First-principles data

Calculations on CoP2 in P2_1/c with PBE yield a formation energy of -0.6 eV per atom.
Calculations on K2NiF4-type Cs2CdCl4 with PBE yield an average volume per atom of 35 Å3/atom. Measurements on it find a volume of 33.36 Å³/atom (diffraction).
With LDA, we obtain for C3Si3N8 in Pm a formation energy of -0.4 eV per atom.
With PBEsol, we obtain for a Ni substitutional on Fe (NiFe) in NaFe4Sb12 in Im-3 (25% Ni) a mean density of states in a window of roughly ±0.4 eV centred on E_F of 0.617 states/eV per atom, a spin polarisation in the vicinity of the Fermi level of -27.01 %, a cell spin magnetic moment of 0.935 μ_B and a highest spin magnetic moment among all atomic sites of 0.338 μ_B.
With MACE-MPA-0 (machine-learned potential), we obtain for Mg3SiGe2N3P3 in P31m an isotropic shear modulus μ (Hill approximation) of 41.13 GPa, a Young's modulus (Voigt–Reuss–Hill average) of 108.6 GPa, a frequency of the highest optical mode at Γ in the computed cell of 845.4 cm-1, a Poisson's ratio ν_H in the Hill approximation of 0.321, a v_L (polycrystal) of 6.926 km/s and a transverse wave speed c_T in a polycrystalline solid of 3.558 km/s.
With MS2, we obtain for Ge-IV a computed E_g of 0.0 eV.
Calculations on antiperovskite Y3TlC in Pm-3m with PBEsol yield an average volume per atom of 23 Å3/atom.
Calculations on a slab model of the (11-20) surface of LiPd (about 10 Å thick, with Cd for the outermost Li) with r2SCAN yield a mean density of states in a window of roughly ±0.2 eV centred on E_F of 0.335 states/eV per atom.
Calculations on a Pt substitutional on Ni (PtNi) in NiIn2 in I4/mcm (1 in 8) with TPSS (remark: doubtful: it includes the strain energy of another functional's geometry) yield a substitutional energy of -0.8 eV.
Calculations on CdPtF6 in R-3 with PBEsol yield an a-axis lattice constant of 5.168 Å and a c-axis length of 14.53 Å. When it is measured, a = 5.116 Å (single crystal, X-ray diffraction).
Calculations on Sc2InAlGaN5 in C2/m with SevenNet-l3i5 (machine-learned potential) yield an average volume per atom of 11 Å3/atom.
Calculations on the (11-20) surface of Cd2HgSeTe2 in P3m1 (9.0 Å film) with HSEsol yield an ionisation energy of 5.8 eV.
With PBEsol, we obtain for a neutral Y vacancy in ScY2AlN4 in P-42m (32-atom cell) an average displacement of first-nearest-neighbor atoms away from the defect site of 0.228 Å and a maximum host-atom displacement of 0.317 Å.
Calculations on Nb2C (11-20) in P-3m1 (7.8 Å film) with LDA yield a work function of 3.2 eV.
With MACE-MPA-0 (machine-learned potential), we obtain for WC-type TaC in P-6m2 an average volume per atom of 12 Å3/atom. Experiment gives TaC (Fm-3m) a volume of 11.04 Å³/atom (diffraction).
Calculations on NaLiNb2O6 in R3 with HSE06@PBE yield a computed E_g of 6.0 eV.